DFT results

Formula & Space group & Case & Method & Result & expt. \\
\hline
Ba$_{3}$Al$_{3}$SiGe$_{2}$ & R32 & (0001)-plane biaxial strain: +4.5% & PBE & unit-cell edge length a 7.908 Å; cell length c 15.11 Å; density ρ 4.055 g cm⁻³; avg. NN distance r$_{NN}$ 2.954 Å; minimum distance from Si to its nearest neighbors 2.594 Å; largest Si–ligand distance in the first coordination shell 2.594 Å & - \\
TiAs & P63/mmc & - & PBE & unit-cell edge length a 3.654 Å; cell length c 12.10 Å; density ρ 5.831 g cm⁻³; avg. NN distance r$_{NN}$ 2.570 Å; minimum distance from Ti to its nearest neighbors 2.542 Å; largest Ti–ligand distance in the first coordination shell 2.651 Å & a = 3.64, c = 12.05 Å (B_i) \\
Be$_{3}$MgO$_{4}$ & I$\bar{4}$2m & - & r²SCAN & unit-cell edge length a 4.032 Å; cell length c 7.801 Å; density ρ 3.020 g cm⁻³; avg. NN distance r$_{NN}$ 1.694 Å; minimum distance from O to its nearest neighbors 1.655 Å; largest O–ligand distance in the first coordination shell 1.687 Å & - \\
Eu$_{2}$CdSe$_{3}$ & Pnma & - & PBE+U & unit-cell edge length a 9.172 Å; b lattice parameter 4.310 Å; cell length c 17.50 Å & - \\
Hg$_{2}$SSe & Cm & (010)-plane biaxial strain: +2.4% & PBEsol & unit-cell edge length a 16.08 Å; b lattice parameter 4.138 Å; cell length c 7.542 Å; density ρ 7.670 g cm⁻³; avg. NN distance r$_{NN}$ 2.597 Å; minimum distance from S to its nearest neighbors 2.570 Å & - \\
Zn$_{2}$HfSnO$_{6}$ & R3 & - & PBEsol & unit-cell edge length a 5.272 Å; cell length c 14.19 Å; density ρ 7.644 g cm⁻³; avg. NN distance r$_{NN}$ 2.002 Å; minimum distance from O to its nearest neighbors 1.983 Å; largest O–ligand distance in the first coordination shell 2.318 Å & - \\
Ba$_{2}$Ru$_{2}$N$_{3}$F$_{3}$ & Fmm2 & uniaxially strained by +1.6% along [100] & PBE & unit-cell edge length a 7.880 Å; cell length c 7.256 Å; density ρ 4.877 g cm⁻³; avg. NN distance r$_{NN}$ 2.229 Å; minimum distance from Ru to its nearest neighbors 1.742 Å; largest Ru–ligand distance in the first coordination shell 1.858 Å & - \\
2H-tungsten diselenide & - & (0001)-plane biaxial strain: -0.75% & PBE+D3(BJ) & unit-cell edge length a 3.256 Å; cell length c 12.83 Å; density ρ 9.637 g cm⁻³; avg. NN distance r$_{NN}$ 2.532 Å; minimum distance from Se to its nearest neighbors 2.532 Å; largest Se–ligand distance in the first coordination shell 2.532 Å & unstrained WSe2 (P63/mmc): a = 3.28 Å; unstrained WSe2 (hexagonal, P63/mmc): density 9 g/cm³ \\
LaRhGe$_{3}$ & I4mm & (110)-plane biaxial strain: -2.4% & r²SCAN & unit-cell edge length a 4.435 Å; cell length c 9.837 Å; density ρ 7.898 g cm⁻³; avg. NN distance r$_{NN}$ 2.563 Å; minimum distance from Ge to its nearest neighbors 2.384 Å; largest Ge–ligand distance in the first coordination shell 2.693 Å & unstrained LaRhGe3 (I4mm): a = 4.42, c = 10.046 Å (300 K, neutron powder diffraction) \\
Rb$_{2}$CaH$_{4}$ & I4/mmm & (110)-plane biaxial strain: -1% & r²SCAN & unit-cell edge length a 4.473 Å; cell length c 14.63 Å; density ρ 2.440 g cm⁻³; avg. NN distance r$_{NN}$ 2.431 Å; minimum distance from Rb to its nearest neighbors 2.860 Å; largest Rb–ligand distance in the first coordination shell 3.189 Å & unstrained Rb2CaH4 (I4/mmm): a = 4.507, c = 14.863 Å (diffraction) \\
Mg5Co9P7 & P-6 & -2% uniaxial strain along [0001] & PBEsol & unit-cell edge length a 9.150 Å; cell length c 3.499 Å; density ρ 5.686 g cm⁻³; avg. NN distance r$_{NN}$ 2.276 Å; minimum distance from Mg to its nearest neighbors 2.473 Å; largest Mg–ligand distance in the first coordination shell 3.180 Å & - \\
Ruddlesden-Popper Ba$_{2}$ZrS$_{4}$ & - & (001)-plane biaxial strain: -0.5% & PBEsol & unit-cell edge length a 4.909 Å; cell length c 15.70 Å; density ρ 4.337 g cm⁻³; avg. NN distance r$_{NN}$ 2.660 Å; minimum distance from Zr to its nearest neighbors 2.455 Å; largest Zr–ligand distance in the first coordination shell 2.566 Å & unstrained Ba2ZrS4 (I4/mmm): a = 4.854, c = 15.911 Å (single crystal, 100 K, single-crystal X-ray diffraction) \\
In$_{2}$TeS & Fmmm & (001)-plane biaxial strain: +0.5% & r²SCAN & unit-cell edge length a 7.020 Å; b lattice parameter 11.81 Å; cell length c 11.73 Å; density ρ 5.320 g cm⁻³; avg. NN distance r$_{NN}$ 2.835 Å; minimum distance from Te to its nearest neighbors 2.821 Å & - \\
HfMoCN & P3m1 & - & PBEsol & unit-cell edge length a 2.972 Å; cell length c 5.739 Å; density ρ 11.36 g cm⁻³; avg. NN distance r$_{NN}$ 2.199 Å; minimum distance from Mo to its nearest neighbors 2.158 Å; largest Mo–ligand distance in the first coordination shell 2.180 Å & - \\
PrMnCo8Ge2 & I41/amd & - & PBE & unit-cell edge length a 9.904 Å; cell length c 6.451 Å & - \\
Fe$_{5}$B$_{2}$Si & I4/mcm & - & PBE & unit-cell edge length a 5.507 Å; cell length c 10.30 Å; density ρ 6.994 g cm⁻³; avg. NN distance r$_{NN}$ 2.101 Å; minimum distance from Si to its nearest neighbors 2.359 Å; largest Si–ligand distance in the first coordination shell 2.575 Å & a = 5.541, c = 10.339 Å (tetragonal Cr5B3 type, 20 K, powder XRD) \\
CaZnF$_{4}$ & Cmmm & - & PBEsol & unit-cell edge length a 6.890 Å; b lattice parameter 7.057 Å; cell length c 3.347 Å; density ρ 3.704 g cm⁻³; avg. NN distance r$_{NN}$ 2.064 Å & - \\
VBGe$_{2}$ & R3m & - & PBEsol & unit-cell edge length a 3.081 Å; cell length c 19.91 Å; density ρ 6.298 g cm⁻³; avg. NN distance r$_{NN}$ 2.270 Å & - \\
BaCaTi2O6 & Pm & - & PBEsol & unit-cell edge length a 3.891 Å; b lattice parameter 5.564 Å; cell length c 5.613 Å; density ρ 5.044 g cm⁻³; avg. NN distance r$_{NN}$ 2.026 Å; lattice angle β of the conventional cell 90.08 deg & - \\
As$_{4}$NI & P3m1 & - & rev-vdW-DF2 & unit-cell edge length a 3.521 Å; density ρ 5.717 g cm⁻³; avg. NN distance r$_{NN}$ 2.507 Å & - \\
Ir1 Ni2 Pd1 Si4 & Pm, #6 & - & PBEsol & unit-cell edge length a 5.257 Å; b lattice parameter 3.401 Å; cell length c 5.897 Å; density ρ 8.320 g cm⁻³; avg. NN distance r$_{NN}$ 2.330 Å; lattice angle β of the conventional cell 90.27 deg & - \\
CoNiCuAl$_{3}$ & Pm & (010)-plane biaxial strain: -0.75% & PBEsol & unit-cell edge length a 6.438 Å; b lattice parameter 2.896 Å; cell length c 8.105 Å; density ρ 6.101 g cm⁻³; avg. NN distance r$_{NN}$ 2.466 Å; minimum distance from Al to its nearest neighbors 2.443 Å & - \\
Ti$_{2}$NbVN$_{4}$ & R3m & - & PBEsol & unit-cell edge length a 2.978 Å; cell length c 29.33 Å; density ρ 6.536 g cm⁻³; avg. NN distance r$_{NN}$ 2.088 Å; minimum distance from N to its nearest neighbors 2.051 Å; largest N–ligand distance in the first coordination shell 2.186 Å & - \\
Ga2ScAlO6 & P1 & - & PBEsol & unit-cell edge length a 6.159 Å; b lattice parameter 6.329 Å; cell length c 6.652 Å; density ρ 4.733 g cm⁻³; avg. NN distance r$_{NN}$ 1.856 Å; minimum distance from Al to its nearest neighbors 1.765 Å & - \\
CoPtNi & P3m1 & uniaxially strained by +1.5% along [11$\bar{2}$0] & PBEsol & unit-cell edge length a 2.617 Å; cell length c 6.190 Å; density ρ 14.01 g cm⁻³; avg. NN distance r$_{NN}$ 2.480 Å; minimum distance from Ni to its nearest neighbors 2.412 Å; largest Ni–ligand distance in the first coordination shell 2.657 Å & - \\
calcite-type sodium nitrate & - & (0001)-plane biaxial strain: -2.4% & PBEsol & unit-cell edge length a 4.990 Å; cell length c 16.95 Å; density ρ 2.317 g cm⁻³; avg. NN distance r$_{NN}$ 1.481 Å; minimum distance from O to its nearest neighbors 1.260 Å; largest O–ligand distance in the first coordination shell 1.260 Å & unstrained NaNO3 (R-3c): a = 5.066, c = 16.593 Å (120 K, neutron diffraction); unstrained NaNO3 (soda-niter, R-3c): density 2.25 g/cm³ \\
RuCrCN & P6$_{3}$mc & - & r²SCAN & unit-cell edge length a 2.800 Å; cell length c 10.81 Å; density ρ 8.102 g cm⁻³; avg. NN distance r$_{NN}$ 1.989 Å; minimum distance from C to its nearest neighbors 2.052 Å; largest C–ligand distance in the first coordination shell 2.141 Å & - \\
SnPbSeTe & P4/mmm & uniaxially strained by +1.5% along [001] & PBEsol & unit-cell edge length a 4.380 Å; cell length c 6.325 Å; density ρ 7.286 g cm⁻³; avg. NN distance r$_{NN}$ 3.097 Å; minimum distance from Pb to its nearest neighbors 3.097 Å; largest Pb–ligand distance in the first coordination shell 3.163 Å & - \\
Zr$_{2}$HfO$_{6}$ & I4/mmm & at a pressure of 4.5 GPa & r²SCAN & unit-cell edge length a 3.567 Å; cell length c 15.14 Å; density ρ 7.881 g cm⁻³; avg. NN distance r$_{NN}$ 2.181 Å; minimum distance from Zr to its nearest neighbors 2.188 Å; largest Zr–ligand distance in the first coordination shell 2.190 Å & - \\
TlInI2 & P4/mmm & - & PBEsol & unit-cell edge length a 4.110 Å; cell length c 8.232 Å; density ρ 6.841 g cm⁻³; avg. NN distance r$_{NN}$ 3.558 Å & - \\
WMoS$_{2}$Se$_{2}$ & P$\bar{6}$m2 & - & PBE+D3(BJ) & unit-cell edge length a 3.211 Å; cell length c 12.45 Å; density ρ 7.495 g cm⁻³; avg. NN distance r$_{NN}$ 2.468 Å; minimum distance from Se to its nearest neighbors 2.515 Å; largest Se–ligand distance in the first coordination shell 2.515 Å & - \\
Ni$_{4}$SiGe$_{3}$ & Cm & uniaxially strained by -1.6% along [100] & PBEsol & unit-cell edge length a 11.38 Å; b lattice parameter 3.737 Å; cell length c 4.889 Å; density ρ 7.828 g cm⁻³; avg. NN distance r$_{NN}$ 2.373 Å; minimum distance from Si to its nearest neighbors 2.325 Å & - \\